Compound & Space group & Case & Method & Result & experiment \\
\hline
orthorhombic silver aluminate & - & - & r2SCANh & calculated band gap 2.1 eV & optical gap = 2.95 eV (at an unstated temperature, on a powder) \\
scandium hafnium titanium nitride Sc$_{7}$Hf$_{16}$TiN$_{16}$ & Fmmm & - & r2SCAN & energy of formation -1.6 eV/atom & - \\
barium gallium nitride Ba$_{3}$Ga$_{3}$N$_{5}$ & C2/c & V$_{\mathrm{Ga}}^{0}$, at the Ga-rich extreme & r2SCAN & defect formation energy 4.1 eV & - \\
SbSe & Cmce & scheme: MBD-FI, parts: layers & HSE06+TS (on r2SCAN+D4's structures) & exfoliation energy in HSE06+TS 25.8 meV/Å² & - \\
barium iridium silicide BaIr$_{2}$Si$_{2}$ & P2$_{1}$/c & (110)-oriented surface & r2SCAN & adsorption energy of whole CH4 in r2SCAN -0.13 eV & - \\
Li3Sb & Fm-3m & - & the study of doping limits (r2SCAN, against HSE06's band edges) & n-type doping limit below the conduction-band bottom 0.06 eV; p-type doping limit above the valence-band top -0.86 eV & - \\
perovskite strontium hafnium sulfide & Pnma & - & r2SCAN & volume 23 Å³/atom & - \\
strontium cerium tantalum oxide Sr$_{2}$CeTaO$_{6}$ & C2/m & - & r2SCAN+rVV10 & energy of formation -3.4 eV/atom & - \\
lithium nickel nitride Li$_{2}$Ni$_{2}$N & P4/mmm & - & r2SCAN & calculated band gap 0.0 eV & - \\
Sr(N3)2 & P21/m & - & r2SCAN+rVV10 & volume 14 Å³/atom & - \\
scandium hafnium nitride Sc$_{4}$HfN$_{5}$ & C2/m & (31$\bar{2}$)-oriented surface, slab: large & the study of adsorption in BEEF-vdW (on RPBE's structures) & spread of the adsorption energy of H over BEEF-vdW's ensemble 0.26 eV & - \\
lithium manganese tungsten oxide Li$_{4}$MnW$_{3}$O$_{12}$ & P1 & - & r2SCAN+U & bulk modulus 99 GPa & - \\